Computed values

compound & space group & case & functional & remark & result & measured \\
\hline
RbTe & #189 & at 1 GPa & GLLB-SC & - & mean electron mass 0.24 electron masses & - \\
As$_3$In$_7$P$_4$ & #160 & ordered R3m structure with 14% unlike-atom pairs & revPBE0 & - & calculated smallest direct gap 1.477 eV & - \\
Ru7Ni & P2/m & on the lattice of Fe7Ni & HSE12s & - & calculated band gap 0.00 eV & - \\
C$_6$H$_4$N$_2$O$_4$ & #14 & - & HISS & - & calculated smallest direct gap 3.905 eV & - \\
C$_{23}$H$_{25}$NO$_4$ & #2 & - & r2SCAN+D3(BJ) & doubtful: the cell isn't fully relaxed & calculated band gap 2.00 eV & - \\
MgTe & Fm-3m & -0.5% uniaxial strain along [001] & HSE06 hybrid DFT & - & calculated band gap 1.01 eV & unstrained MgTe (F-43m): band gap = 3.6 eV \\
CdPbSeTe & P4/nmm & at 3 GPa & MS-B86bl & - & refractive index at 193 nm 1.269; extinction coefficient at 193 nm 1.787 & - \\
Al$_8$Ni$_3$Rh$_3$Ru$_2$ & #123 & ordered P4/mmm structure with 83% unlike-atom pairs & MN15-L & - & density of states within about 0.4 eV of the Fermi level 0.348 states/eV per atom & - \\
AlAs$_3$BGa & #8 & lattice parameters set to GaAlBP$_3$ values & HSE06 hybrid DFT & - & calculated smallest direct gap 1.527 eV & - \\
GaN$_2$Ni$_4$Zn & #187 & - & HSE06 hybrid DFT & - & calculated band gap 0.00 eV & - \\
Ag$_2$I$_6$Te & #148 & - & HSE12s & - & calculated band gap 2.32 eV & - \\
CoMo$_5$Pd$_3$Pt & #25 & - & r2SCAN meta-GGA & - & energy of formation 0.01 eV per atom & - \\
AlAs$_2$Ga$_3$P$_2$ & #8 & - & PBEsol+D3 & - & volume 21.4 Å³ per atom & - \\
KLaZr2O6 & Amm2 & - & BLYP & - & mean electron mass 0.74 electron masses & - \\
Cu$_2$MnS$_4$Sb & #42 & up-up-down spin configuration & DFT (PBEsol) & - & mean distance to the nearest neighbour 2.315 Å & - \\
CuZrP2 & P4/nmm & - & DFT (PBEsol) & - & elastic constant C33 228.9 GPa; elastic constant C44 64.02 GPa; Poisson's ratio (Hill average) 0.294; longitudinal speed of sound in a polycrystal 6.313 km/s; transverse speed of sound in a polycrystal 3.407 km/s; elastic Debye temperature 462.8 K & - \\
AlMoNiTa & #216 & - & SOGGA & - & volume 14.4 Å³ per atom & - \\
C$_3$H$_5$NS$_2$ & #2 & at 6 GPa & HSE06+D3 & - & mean electron mass 1.90 electron masses & - \\
GeMn$_3$ & #194 & at 4 GPa & DFT (PBEsol) & - & change in volume -1.832 % & - \\
V3WCN2 & Imm2 & -1.2% biaxial strain in the (010) plane & DFT (PBEsol) & - & calculated band gap 0.00 eV & - \\
B$_2$V$_3$ & #127 & +1.6% biaxial strain parallel to (001) & SCAN & - & density of states within about 0.2 eV of the Fermi level 0.380 states/eV per atom & - \\
ordered Sn$_{0.75}$Ge$_{0.25}$O$_2$ & #47 & (010)-plane biaxial strain: +1%, cell clamped out of plane & r2SCAN meta-GGA & - & mean electron mass 0.20 electron masses & - \\
Cu3InO6 & Cmmm & - & MACE-MPA-0 (machine-learned potential) & - & bulk modulus 143 GPa & - \\
AgK$_5$O$_2$Te & #123 & - & r2SCAN meta-GGA & - & bulk modulus 24 GPa & - \\
Ag$_3$PdSc$_4$ & #123 & - & RPA@r2SCAN & - & energy of formation -0.42 eV per atom & - \\
PtSe$_3$TeZr & #6 & +0.75% [001] uniaxial strain & DFT-LDA & - & density of states within about 0.2 eV of the Fermi level 0.208 states/eV per atom & - \\
AsMn$_3$ & #223 & - & DFT-LDA & - & net moment 0.74 μB per atom & - \\
Al$_4$La$_2$NiSi$_2$ & #139 & - & MACE-MPA-0 (machine-learned potential) & - & shear modulus (Hill average) 45.89 GPa; Young's modulus (Hill average) 114.7 GPa; elastic constant C11 139.8 GPa; elastic constant C12 46.72 GPa; elastic constant C13 40.70 GPa; elastic constant C33 151.6 GPa & - \\
Ag$_7$Cu & #69 & - & EAM (force field) & - & shear modulus (Hill average) 33.68 GPa; Young's modulus (Hill average) 91.87 GPa; Poisson's ratio (Hill average) 0.364; longitudinal speed of sound in a polycrystal 3.914 km/s; transverse speed of sound in a polycrystal 1.812 km/s; elastic Debye temperature 238.4 K & - \\
Al$_2$Cl$_2$SSe & #6 & -2.4% [010] uniaxial strain & r2SCAN+D4 & - & calculated band gap 4.01 eV & - \\
CoMn$_5$Pt$_6$ & #65 & - & PET-OMat-S (machine-learned potential) & - & volume 14.6 Å³ per atom & - \\
Nb2MoTe6 & C2/m & - & r2SCAN+D3(BJ) & doubtful & density of states within about 0.2 eV of the Fermi level 0.302 states/eV per atom & - \\